Cd6Hg2MgZnSe10 (P1) by r²SCAN → crystallographic density Dx 5.790 g cm⁻³, average nearest-neighbour interatomic distance 2.591 Å, a-axis lattice constant 7.436 Å, unit-cell edge length b 7.438 Å, c 11.38 Å, Zn–neighbour distance averaged over the 4 closest atoms 2.481 Å
AlN2Sc (No. 156), neutral Sc_i, cell size N_atoms = 36 by GGA-PBE → M_tot per cell 1 μB, maximum local spin moment 0.159 μB
NbP2Ta(0 1 0) surface (No. 7), 4.7 Å thick film by optB88-vdW → E_vac − EF 4.59 eV
B4Cr3 (No. 71) by GGA-PBE → atomic volume 8.0 A^3/atom [observed: volume 8.20 Å³/atom (diffraction)]
gallium(II) sulfide (No. 166), freestanding sheet, thickness 1 layer by r2SCAN+D3(BJ) → E_vac − E_VBM 6.56 eV [observed: GaS (P63/mmc): ionisation energy 6.5 eV (ultraviolet photoemission in ultrahigh vacuum)]
BiSbTe3 (No. 160), freestanding sheet, number of layers: 3 by PBE0@PBE → theoretical minimum vertical band gap 0.964 eV
GeNi2Pt4Si5 (No. 6) by r²SCAN → D(E) averaged from about 0.4 eV below to about 0.4 eV above EF 0.235 states/eV per atom
full-Heusler Co2FeIn(1 1 0) surface, 4.2 Å thick film by PW91 → theoretical energy gap 0.00 eV